First-principles data

PBEsol predicts that TiZrSi4 (space group Amm2, #38) has a formation energy per atom of -0.71 eV per atom.
PBE gives the (11-20) surface of CrMo2WN4 (space group P-3m1, #164) (t_film = 5.6 Å) (remark: doubtful: it includes the strain energy of another functional's geometry) a surface formation energy of 2.24 J/m2.
PBE gives neutral Y on the Ta site (Y_Ta) in M'-TaYO4 (24-atom simulation cell) a calculated largest Eg near the Fermi energy of 3.673 eV and a calculated E_gap (HOMO-LUMO) of 0.176 eV. In experiments on TaYO4 (P2/c), the optical gap is 5.1 eV (at an unstated temperature, from absorption and luminescence, on a powder).
PBE gives a Cl dopant on a S site (Cl_S) in ZrOS (space group P2_13, #198) (1-in-8 replacement) a calculated largest Eg near the Fermi energy of 2.501 eV and a calculated E_gap (HOMO-LUMO) of 0.000 eV.
PET-OMAD-S (machine-learned potential) predicts that InGa2P3 (space group Cmc21) has an average volume per atom of 21.7 Å³/atom.
PBEsol gives a neutral N vacancy in Ca2ZnN2 (space group I4/mmm) (25-atom cell, from the pure elements) a formation enthalpy of 1.69 eV.
SevenNet-l3i5 (machine-learned potential) gives Al2NiPt (space group Pmn2_1, #31) a shear modulus (VRH average) of 41.91 GPa, a Hill Young's modulus EH of 114.9 GPa and a Voigt-Reuss-Hill Poisson ratio ν_VRH of 0.370.
PBE predicts that the (100) surface of CuNiCoMo (space group I-4m2, #119) (t_film = 5.4 Å) has a density of states N(E) averaged over approximately EF ± 0.2 eV of 1.349 states/eV per atom.